DFT results

With r2SCAN+D3(BJ), we obtain for an atomically thin sheet of Bi5SbSe2Te7 in Cm (1 layer thick) a calculated band gap Eg of 1.00 eV. Calculations on RbLiZnO2 in C2/m with HISS yield a calculated band gap Eg of 4.66 eV. With optB88-vdW, we obtain for the (010) surface of Hf2ZrRhAu2Al3 in Amm2 (5.8 Å film) a calculated band gap Eg of 0.00 eV. Calculations on TaMo10 in C2/m with HSE06 hybrid DFT yield a calculated band gap Eg of 0.00 eV. With HSE12, we obtain for an atomically thin sheet of BiSeI in P21/m (1 layer thick) a calculated band gap Eg of 2.38 eV. In the lab, bulk BiSeI (Pnma) shows a band gap of 1.29 eV (powder, diffuse reflectance). Calculations on spinel Mg2GeO4 with HSE06 hybrid DFT yield a calculated band gap Eg of 5.28 eV. Experiment gives Mg2GeO4 (spinel, Fd-3m) an optical gap of 5.1 eV (film, spectroscopic ellipsometry). Calculations on a (100) slab of MnAlGe in Pnma (9.3 Å slab) with r2SCAN meta-GGA yield a calculated band gap Eg of 0.00 eV. In the lab, bulk MnAlGe (P4/nmm) shows a band gap of 0 eV (metallic, no gap). Calculations on the (11-20) surface of Zr4InGeN2 in P-6m2 (4.9 Å film) with DFT (PBEsol) yield a calculated band gap Eg of 0.00 eV. With HSE12s, we obtain for Zr3AlC in Cmcm a calculated band gap Eg of 0.00 eV. With vdW-DF3-opt2, we obtain for TaNi5 in C2/m a calculated band gap Eg of 0.00 eV. With MVS, we obtain for a film with its surfaces parallel to the (0001) planes of Cu2Sn3 (~13 Å thick, outermost Sn replaced by Sb) a calculated band gap Eg of 0.00 eV. Calculations on the (100) surface of BaZn3Ga in I4mm (9.0 Å film) with HSE06 hybrid DFT yield a calculated band gap Eg of 0.00 eV. With PBEsol+DMFT, we obtain for ordered Pd4Se0.5S0.5 in P-4 a calculated band gap Eg of 0.00 eV. With HISS, we obtain for a (110) slab of HfO2 in Pca21 (10.9 Å slab) a calculated band gap Eg of 5.89 eV. In experiments on bulk HfO2 (monoclinic, P21/c), the band gap is 6.0 eV (approximate). Calculations on a (0001) slab of Mg2PdAl in P63/mmc (12.9 Å slab) with r2SCAN meta-GGA yield a calculated band gap Eg of 0.00 eV. With HSE06 hybrid DFT, we obtain for Ba4MgZn3Ge4 in Imm2 a calculated band gap Eg of 0.00 eV. With PBEsol+D3, we obtain for ordered CdS0.2Se0.4Te0.4 in Cm a calculated band gap Eg of 0.47 eV. Calculations on Rb2HgO2 in I4/mmm with HSE06 hybrid DFT yield a calculated band gap Eg of 3.57 eV. With HSE06 hybrid DFT, we obtain for WCr in Pm-3m a calculated band gap Eg of 0.00 eV. With HISS, we obtain for a (11-20) slab of BaCuBi in P-6m2 (9.3 Å slab) a calculated band gap Eg of 0.90 eV. Calculations on an atomically thin sheet of LaFI2 in P63/mmc (number of layers: 4) with BLYP+D3(BJ) yield a calculated band gap Eg of 2.52 eV. With HSEsol, we obtain for a (10-10) slab of GdLa2O3 in P-3m1 (12.2 Å slab) a calculated band gap Eg of 0.00 eV. Calculations on a (10-10) slab of K2AgNiBr6 in R-3 (6.3 Å slab) with HSE06 hybrid DFT yield a calculated band gap Eg of 0.53 eV. With sX-LDA, we obtain for a (110) slab of CsBr2 in I4/mmm (13.8 Å slab) a calculated band gap Eg of 2.94 eV.